[MACE-MPA-0 (machine-learned potential)] Pd3Au3Sn2 (P-6m2): volume per atom = 18 Å³/atom
[TPSS] ZB indium phosphide: volume per atom = 26 Å³/atom [experimental value: volume = 25.41 Å³/atom (diffraction)]
[PET-OMat-S (machine-learned potential)] Zr2MoRu3Si3 (Amm2): volume per atom = 15 Å³/atom
[GGA-PBE] MgZnAl4O8 (F-43m), biaxial ε∥ = +3.6%, (001) plane: volume per atom = 10 Å³/atom
[MACE-MPA-0 (machine-learned potential)] SnGe2O6 (C2), biaxial ε∥ = -1%, (010) plane: volume per atom = 15 Å³/atom
[vdW-DF2] ScBN2 (P-6m2): volume per atom = 16 Å³/atom
[PET-MAD-S 1.6+D3(BJ) (machine-learned potential)] Ga3Al2P4As (Cm): volume per atom = 21 Å³/atom
[MACE-MPA-0 (machine-learned potential)] ScBiTi2O6 (R3): volume per atom = 12 Å³/atom
[PET-OMAD-S (machine-learned potential)] Nb7V (P2/m): volume per atom = 17 Å³/atom
[SevenNet-0+D3(BJ) (machine-learned potential)] Be5ZnO6 (Cm), biaxial ε∥ = +1%, (001) plane: volume per atom = 8 Å³/atom
[GGA-PBEsol] ordered MgSe0.75Te0.25 (P3m1) (remark: doubtful): volume per atom = 28 Å³/atom
[PBE+D3(BJ)] ordered SnSe0.5Te1.5 (P3m1): volume per atom = 29 Å³/atom